In2Te3 (F-43m) / r²SCAN+D3(BJ) / mean atomic volume 36.0 Å^3/atom; vs observed: volume 35.18 Å³/atom (diffraction)
orthorhombic Mg2Cd3AuCu2 (#21) / r²SCAN / mean atomic volume 17.3 Å^3/atom
ZrCoNi (Cmcm) / MACE-MPA-0 (machine-learned potential) / mean atomic volume 14.5 Å^3/atom
C4H5N3O5 (P-1), -3.6% biaxial strain in the (001) plane / HSE06+D3(BJ) / mean atomic volume 9.7 Å^3/atom; vs observed: unstrained C4H5N3O5 (P-1): volume 9.84 Å³/atom (170 K, diffraction)
hexagonal ordered Sn2CTe0.5Se0.5 (#187), external pressure of 3 GPa / r²SCAN / mean atomic volume 19.7 Å^3/atom
monoclinic Hf2ZrVMn2Si4 (#8) / PET-OMAD-S (machine-learned potential) / mean atomic volume 15.0 Å^3/atom
MnNbRh2 (P4/mmm) / SevenNet-l3i5 (machine-learned potential) (remark: doubtful: it relaxed to a cell whose proportions differ from the given one's by over 8%) / mean atomic volume 15.1 Å^3/atom
orthorhombic Y3GaO6 (#36), +1.6% uniaxial strain parallel to [100] / HSE06 / mean atomic volume 13.3 Å^3/atom
trigonal Ge4Si7C (#156), (0001) biaxial strain, ε = +1.5% / LDA / mean atomic volume 19.3 Å^3/atom
cubic triiron aluminide (#225), -0.75% uniaxial strain parallel to [110] / MS-B86bl (remark: doubtful: the cells may differ in a second way, such as a distortion that only some of them made, so their differences needn't come from the stated change) / mean atomic volume 12.1 Å^3/atom
cubic Ta6NiPt (#200) / HSE06 / mean atomic volume 16.7 Å^3/atom
trigonal Li2SnSTe2 (#156) / GGA-PBEsol / mean atomic volume 22.8 Å^3/atom
monoclinic ordered Y2Hf1.5Zr1.5O9 (#8) / SevenNet-0 (machine-learned potential) / mean atomic volume 14.5 Å^3/atom
monoclinic As2AlN3 (#8) / GGA-PBEsol / mean atomic volume 13.0 Å^3/atom
orthorhombic TiHf2TaSi4 (#47), -1.5% uniaxial strain parallel to [100] / r²SCAN / mean atomic volume 16.1 Å^3/atom
trigonal plutonium(III) oxysulfide (#164), +0.8% uniaxial strain parallel to [0001] / HSE06 / mean atomic volume 18.2 Å^3/atom; vs observed: unstrained Pu2O2S (P-3m1): volume 18.13 Å³/atom (diffraction)
cubic HfRuRhIn (#215), (111) biaxial strain, ε = +3% / GAM / mean atomic volume 17.8 Å^3/atom
tetragonal PrFe2C2 (#139) / optPBE-vdW (remark: doubtful) / mean atomic volume 11.8 Å^3/atom
triclinic C7H3ClN2O2 (#2), external pressure of 1.5 GPa / rVV10 / mean atomic volume 11.1 Å^3/atom; vs observed: C7H3ClN2O2 (P-1) at ambient pressure: volume 12.91 Å³/atom (294 K, diffraction)
Ca4Zr3O10 (I4/mmm), at 2 GPa / r²SCAN / mean atomic volume 13.9 Å^3/atom
niccolite (nickel monoarsenide) / WC / mean atomic volume 14.0 Å^3/atom; vs observed: volume 14.07 Å³/atom (diffraction)
monoclinic Ge2Sb2Se5 (#8), +1% uniaxial strain parallel to [100] / SOGGA / mean atomic volume 24.7 Å^3/atom
tetragonal RuBi4Br2 (#87), (110) biaxial strain, ε = +3% / PET-OMat-S+D3(BJ) (machine-learned potential) (remark: doubtful: the cells may differ in a second way, such as a distortion that only some of them made, so their differences needn't come from the stated change) / mean atomic volume 30.8 Å^3/atom
trigonal AuNiIn2 (#156) / GGA-PBEsol / mean atomic volume 18.9 Å^3/atom
rhombohedral ordered Cd0.375Zn0.625Se0.5Te0.5 (#160) / PET-OMAD-S (machine-learned potential) / mean atomic volume 27.3 Å^3/atom
trigonal Ca3NbFe2S9 (#164) / GGA-PBEsol / mean atomic volume 19.6 Å^3/atom
RbTaCl6 (C2/m) / PET-OMat-S (machine-learned potential) / mean atomic volume 32.5 Å^3/atom
rhombohedral sodium chromate(VI) (#148), (0001) biaxial strain, ε = +0.5% / LDA / mean atomic volume 14.1 Å^3/atom; vs observed: unstrained Na2CrO4 (Cmcm): volume 13.84 Å³/atom (diffraction)
cubic Pd3In (#221) / r²SCAN / mean atomic volume 16.1 Å^3/atom
hexagonal BaAu5 (#191) / r²SCAN / mean atomic volume 23.3 Å^3/atom; vs observed: volume 21.23 Å³/atom (diffraction)
rhombohedral LuBiO3 (#161) / HSE06 / mean atomic volume 15.7 Å^3/atom
rhombohedral ZrNb2WC4 (#160) / OFR2 / mean atomic volume 11.3 Å^3/atom